Within HSE, MnIrO₄ (space group Cmmm) is found to have a computed band gap of 0.00 eV.
Pb6GeO8 (space group P63mc) was studied in HSE, where its computed band gap equals 3.40 eV.
Within HSE, RaBa₅Ta₃₆O₉₆ (space group C2) is found to have a computed band gap of 3.78 eV.
ordered Cd₀.₆Zn₀.₄Te₀.₂Se₀.₈ (space group Imm2) was studied in HSE, where its computed band gap equals 1.27 eV.
spinel ZnFeCrO₄ (space group Imma) was studied in HSE, where its computed band gap equals 2.60 eV.
orthorhombic La₂Ti₂O₇ (space group Cmc2₁) was studied in HSE, where its computed band gap equals 4.44 eV. When La2Ti2O7 (monoclinic perovskite, P21) is measured, the band gap is 3.8 eV.
Within HSE, LuAg₂GaAl₈S₁₆ (space group I4̄m2) is found to have a computed band gap of 2.81 eV.
Within HSE, MgTa₂O₆ (space group Pbcn) is found to have a computed band gap of 5.79 eV. Experiment gives MgTa2O6 (P42/mnm) an optical gap of 4.28 eV (at an unstated temperature, from the absorption edge in transmission, on a single crystal).
Mo was studied in r²SCAN, where its computed band gap equals 0.00 eV. When Mo (Im-3m) is measured, the band gap is 0 eV (a metal, no gap).
Bi₂MgTe₄ (space group R3̄m) was studied in vdW-DF-cx, where its computed band gap equals 0.53 eV.
Ca2ZnWO6 (space group P21/c) was studied in HSE, where its computed band gap equals 4.70 eV.
ThTi₂O₆ (space group C2/m) was studied in r2SCAN+rVV10, where its computed band gap equals 3.44 eV.
Within HSE, HfZrO4 (space group P-1) is found to have a computed band gap of 5.38 eV.
Within HSE, GeSi₂S₆ (space group C2/c) is found to have a computed band gap of 2.79 eV.
Within HSE, CeTeO₅ (space group C2/c) is found to have a computed band gap of 2.99 eV.
Ca₂MoO₅ (space group C2) was studied in DD-r2SCANH with spin-orbit coupling, where its computed band gap equals 5.66 eV.
Within r2SCAN+rVV10, Y₂NiBi₄ (space group P4̄m2) is found to have a computed band gap of 0.00 eV.
LaHfSbO₆ (space group P312) was studied in DD-r2SCANH with spin-orbit coupling, where its computed band gap equals 6.44 eV.
ZrAgCd (space group P6₃/mmc) was studied in HSE, where its computed band gap equals 0.00 eV.
La₂Ta₂(TeO₄)(PO₄)₄(SO₄) (space group P1) was studied in HSEsol, where its computed band gap equals 4.07 eV.
Lu₇Y₈InO₁₆(O₂)₈ (space group Cm) was studied in r²SCAN, where its computed band gap equals 3.99 eV.
half-Heusler ThNiSn was studied in HSE, where its computed band gap equals 0.56 eV.
CdSc₂O₄ (space group Pnma) was studied in HSE, where its computed band gap equals 4.29 eV.
LuTi₈Nb₈Sb₇O₄₈ (space group P1) was studied in r2SCANh, where its computed band gap equals 3.31 eV.
Li2CdTiO4 (space group I-4m2) was studied in G0W0 with spin-orbit coupling, where its computed band gap equals 3.47 eV.
Within r2SCAN+rVV10, Cs₂Mn₃S₄ (space group Ibam) is found to have a computed band gap of 2.24 eV.
2H-WTe₂ (space group P6₃/mmc) was studied in HSE, where its computed band gap equals 1.27 eV. Measurements on WTe2 (1T' monolayer, Pmn21) find a band gap of 0.06 eV (monolayer, film, doped, ARPES).
Within DD-RSH-CAM with spin-orbit coupling, YScO₃ (space group Ibca) is found to have a computed band gap of 6.93 eV. In experiments on YScO3 (phase not stated), the band gap is 5.8 eV (film, co-sputtered on Ge).
MgSb2O4 (space group P42/mbc) was studied in an optimally tuned hybrid with spin-orbit coupling, where its computed band gap equals 4.11 eV.
HfZr15O32 (space group P1) was studied in G0W0 with spin-orbit coupling, where its computed band gap equals 5.60 eV.
Within r²SCAN, Mg₂Ir₅SiB₂ (space group P4/mbm) is found to have a computed band gap of 0.00 eV.
fergusonite LaNbO4 (space group C2/c) was studied in PBE0, where its computed band gap equals 6.21 eV. When it is measured, the optical gap is 4.35 eV (from a fit that allows for excitons, at an unstated temperature, by diffuse reflectance, on a powder).